Calculated properties

GW (G0W0 from PBE) run on aluminum orthotantalate (AlTaO4) [I-4m2], -2% (001) biaxial strain finished: theoretical minimum direct band gap = 4.084 eV
PBE run on C15 Ni2Lu finished: theoretical Eg = 0.00 eV
PET-OMat-S (machine-learned potential) run on AlPbAgAs2 [Pmmm] finished: bulk modulus = 43 GPa
PBEsol run on SnGe3Se4 [Pm] finished: density = 5.889 g/cm3, average nearest-neighbor distance = 2.696 Å
GFN1-xTB (tight binding) run on 2H-gallium monoarsenide, under biaxial strain of +1.5% in the (0001) plane, other dimensions fixed (remark: without LO-TO splitting) finished: top zone-centre optical mode = 202 1/cm [experiment: GaAs (P63mc): highest zone-centre phonon 267 cm⁻¹ (nanostructure, Raman scattering at room temperature)]
SevenNet-l3i5 (machine-learned potential) run on PtZrSi [Pnma] finished: Voigt–Reuss–Hill shear modulus = 58.91 GPa, E_VRH = 159.3 GPa
LAK run on Hf2SnSiO8 [Pmmm] (remark: doubtful: it includes the strain energy of another functional's geometry) finished: E_form = -3.00 eV atom⁻¹
LDA run on gamma-Ca2SiO4 [Pnma], +2.4% biaxial strain in the (010) plane finished: theoretical Eg = 3.99 eV
GLLB-SC run on SnTiBa2O6 [Amm2], +2% [001] uniaxial strain, lateral dimensions fixed finished: theoretical minimum direct band gap = 4.502 eV
PBE run on AlIn2PSb2 [C2/m] finished: density of states N(E) averaged over approximately EF ± 0.4 eV = 0.318 states/eV per atom
LDA (VWN) run on FeNiGe [P63/mmc], +2.4% biaxial strain in the (11-20) plane, other dimensions held finished: net magnetization = 0.79 μ_B/atom
MACE-MPA-0 (machine-learned potential) run on SnMn2V [Fm-3m] finished: bulk modulus = 119 GPa
PBE+rVV10L run on ScHf [Cmmm] finished: average volume per atom = 22.9 Å³ per atom
PBEsol run on MgZnSi2O6 [R3], +1.5% biaxial strain in the (10-10) plane finished: strain-induced change in total energy = 4.421 meV atom⁻¹, average of the two in-plane principal stresses (tension taken as positive) = 5.489 GPa
PBEsol run on Au5In3O4 [C2/m] finished: average volume per atom = 19.0 Å³ per atom
PBE+U run on La3Mn2O7 [Cmcm] finished: lattice parameter a = 20.91 Å, lattice constant b = 5.731 Å, length of lattice vector c = 5.590 Å
PBE run on W2SeO9 [P4/mmm], under 3 GPa pressure finished: lattice parameter a = 3.790 Å, length of lattice vector c = 11.26 Å, density = 6.062 g/cm3, average nearest-neighbor distance = 1.879 Å, minimum distance from W to its nearest neighbors = 1.892 Å, first-shell W bond distance (max.) = 1.911 Å
PBE+U run on VCsS2O6 [Cc] finished: E_form = -2.03 eV atom⁻¹
PET-MAD-S 1.6 (machine-learned potential) run on Ge2SSe, sheet (remark: doubtful: it relaxed to a cell whose proportions differ from the given one's by over 8%; without LO-TO splitting) finished: top zone-centre optical mode = 319 1/cm
PBE run on GaCuBaP2 [I-4m2], +3.38% shear, axes [100] and [001] (remark: doubtful) finished: density of states N(E) averaged over approximately EF ± 0.2 eV = 0.089 states/eV per atom
PBEsol run on HfTaN [Pmn21], Pmn21 order with 50% unlike pairs finished: average volume per atom = 13.9 Å³ per atom
LDA run on VTiLa2O6 [Fm-3m] (remark: without LO-TO splitting) finished: top zone-centre optical mode = 755 1/cm
SevenNet-0 (machine-learned potential) run on Au2SrSe4 [I41/a] finished: E_form = -0.62 eV atom⁻¹
PBE run on SnSiGe2 [P3m1], P3m1-type order, 33% pairs of dissimilar atoms finished: lattice parameter a = 4.177 Å, length of lattice vector c = 20.49 Å, density = 4.698 g/cm3, average nearest-neighbor distance = 2.501 Å